PET-OMat-S (machine-learned potential) predicts that hexagonal UAu2 (P6/mmm, hexagonal) (remark: not the ground state) has a cell volume per atom of 20.7 Å³/atom. Measurements on it find a volume of 20.31 Å³/atom (diffraction).
GGA-PBEsol predicts that tetragonal Co2Pd2GeSi (P4mm, tetragonal) has a density of states within about 0.2 eV of the Fermi energy of 1.249 states/eV per atom, a spin polarization near EF of -66.24 % and a maximum spin magnetic moment on a single atom of 0.845 μB.
GGA-PBEsol predicts that NaGaTe2 (P-4m2) (+0.5% biaxial strain in the (001) plane) has a calculated E_gap of 0.28 eV.
PBE+U predicts that cubic Ni3Ga4O6F6 (I-43m, cubic) has a unit-cell parameter a of 8.184 Å.
M06-HF predicts that Sr2MoCdO6 (Fm-3m) has a calculated E_gap of 10.32 eV.
DFT-LDA gives tetragonal Mg2SnSiN4 (I-42m, tetragonal) (+1% [001] uniaxial strain, lateral dimensions fixed) a calculated direct band gap of 1.890 eV.
SevenNet-l3i5 (machine-learned potential) predicts that ZnPbO3 (R32) has a formation energy per atom of -1.03 eV atom⁻¹.
DFT-LDA gives Zn3S2Se (P63mc) (at 6 GPa) a calculated direct band gap of 1.705 eV.